Simulation summary

N-Nb2O5 [C2/m], +2% biaxial strain in the (001) plane, other dimensions held / HISS / calculated energy band gap 3.75 eV; vs measured: unstrained Nb2O5 (amorphous): band gap 3.4 eV
ZrGe2O6 [P-31m] / rigid-ion Morse (force field) / C44 175.7 GPa / ν_H 0.262 / longitudinal sound speed in the polycrystalline material 8.914 km s⁻¹ / aggregate shear-wave velocity V_S 5.062 km s⁻¹ / θ_D^el 766.5 K
RhNiCuPt2 [P3m1], at 3 GPa / r2SCAN / magnetization M 0.58 Bohr magnetons per atom
Fe₇Al [I4/mmm, no. 139], +2.4% biaxial strain in the (001) plane / PBEsol / magnetization M 1.87 Bohr magnetons per atom
titanium monosulfide [P6̄m2, no. 187], +2.4% biaxial strain in the (11-20) plane / r2SCAN+rVV10 / D(E) averaged from about 0.2 eV below to about 0.2 eV above E_F 0.153 states/eV per atom / average Fermi velocity 2.384 10⁵ m/s
BaMgCu [P4/nmm, no. 129] / OFR2 / D(E) averaged from about 0.2 eV below to about 0.2 eV above E_F 0.780 states/eV per atom
ordered Cd₀.₂₅Mg₀.₇₅S₀.₅Te₀.₅ [R3m, no. 160] / SevenNet-0 (machine-learned potential) / volume 28.8 Å³ per atom
TiW₂Mo₄Al [R3m, no. 160], -1% uniaxial strain along [0001] / r2SCAN / D(E) averaged from about 0.4 eV below to about 0.4 eV above E_F 0.789 states/eV per atom / ΔE vs. the undeformed cell 1.437 meV/atom / uniaxial normal stress (compression negative) -2.796 GPa
VFeCoRh [Pmmm, no. 47] / r2SCAN (remark: doubtful) / D(E) averaged from about 0.2 eV below to about 0.2 eV above E_F 0.691 states/eV per atom / average Fermi velocity 3.331 10⁵ m/s / spin polarization near E_F -83.87 % / largest atomic spin magnetic moment 2.875 μ_B / orbital moment m_orb of the most strongly magnetic element 0.053 μ_B
La₂NiVO₆ [R3̄, no. 148], at 3 GPa / r2SCAN / a 5.516 Å / cell length c 13.23 Å / D_calc 6.910 g cm⁻³ / average nearest-neighbor distance ⟨d_NN⟩ 2.023 Å / shortest O nearest-neighbour distance 1.915 Å / distance from oxygen to the furthest atom in its first coordination sphere 2.024 Å
AlIn₅P₆ [P31m, no. 157] / PET-MAD-S 1.6 (machine-learned potential) (remark: without LO-TO splitting) / highest phonon wavenumber at q = 0 (without LO–TO splitting) 402 cm-1
Cu₆InGe [P4/mmm, no. 123] / r2SCAN+rVV10 / volume 12.9 Å³ per atom
ZnAc₂O₄ [I4/mmm, no. 139], +1% biaxial strain in the (001) plane, other dimensions held / AK13 / m_h* (harmonic average over directions) 0.777 m0
C₂F₆Hg₂O₆S₂ [P1̄, no. 2], at 1.5 GPa / HSE06+D3 (remark: doubtful) / electron effective mass m* 5.81 m0
Ba₃SrAu₂O [C2/m, no. 12] / r2SCAN / D(E) averaged from about 0.4 eV below to about 0.4 eV above E_F 0.711 states/eV per atom
In₃Au₂Sb₃P₂ [C2/m, no. 12] / r2SCAN (remark: doubtful: it includes the strain energy of another functional's geometry) / E_form 0.01 eV/atom
Fe₃Al₄ [C2/m, no. 12] / PET-OMat-S (machine-learned potential) (remark: doubtful: it relaxed to a cell whose proportions differ from the given one's by over 8%) / E_form -0.17 eV/atom
Hf₃Zr₂N₄ [C2/m, no. 12], at 7.5 GPa / PBEsol / D(E) averaged from about 0.2 eV below to about 0.2 eV above E_F 0.360 states/eV per atom
La2BiTe [Cmme] / PET-OMat-S (machine-learned potential) / G_Hill 22.77 GPa / Hill-averaged Young's modulus 59.07 GPa / highest Gamma-point phonon wavenumber of the calculated cell 131.7 cm-1 / ΔE vs. I41/amd order 1.648 meV/atom / ν_H 0.297 / longitudinal sound speed in the polycrystalline material 3.315 km s⁻¹
BaSbS₂F [P2₁/c, no. 14] / evGW0@r2SCAN / calculated energy band gap 3.26 eV
hexagonal nickel selenide [P6₃/mmc, no. 194] / PBEsol / volume 14.7 Å³ per atom; vs measured: volume 15.55 Å³/atom (diffraction)
CuAgAl₂S₂Te₂ [C2, no. 5], P1 order with 50% unlike pairs / AM05 (remark: doubtful: it includes the strain energy of another functional's geometry) / energy per atom referenced to the P1-ordered phase with 67% unlike pairs 18.03 meV/atom
B2 lead selenide, at 4 GPa / r2SCAN / calculated energy band gap 0.00 eV; vs measured: PbSe (phase not stated) at ambient pressure: band gap 0.26 eV (298 K, direct, at L, optical absorption)
MgTe [I4/m] / PBEsol / calculated minimum direct band gap 1.638 eV; vs measured: MgTe (F-43m): band gap 3.6 eV